hcp Cu (space group P63/mmc), neutral B interstitial, 36-atom cell, from the pure elements by r²SCAN (remark: doubtful) -> defect formation energy 1.74 eV
InSn (space group I-4m2, no. 119) by GGA-PBEsol -> density of states within about 0.4 eV of the Fermi level 0.595 states/eV per atom
WTiMoS<sub>6</sub> (space group P3m1, no. 156) by r2SCAN+D3(BJ) -> density of states within about 0.4 eV of the Fermi level 0.184 states/eV per atom
GeSi2C2Sn (space group Cm), (010) surface, 5.2 Å film by GGA-PBEsol (remark: doubtful: it includes the strain energy of another functional's geometry) -> surface energy 1.55 J/m2
ZrAs2 (space group Pnma) by PET-MAD-S 1.6 (machine-learned potential) -> volume 19.3 Å³/atom; vs experiment: volume = 18.87 Å³/atom (diffraction)
BaCu(10-10) slab (space group P6<sub>3</sub>/mmc, no. 194), 11.6 Å thick by PBE+D3(BJ) -> work function 2.59 eV; vs experiment: BaCu (P63/mmc): work function = 2.5 eV
MgO (space group Pm-3n), (001) surface, 9.4 Å film by r²SCAN -> ionization energy 4.47 eV; vs experiment: MgO (Fm-3m): ionisation energy = 9.1 eV (UPS)
CdHgSTe (space group P3m1, no. 156) by Stillinger-Weber (force field) -> bulk modulus 48 GPa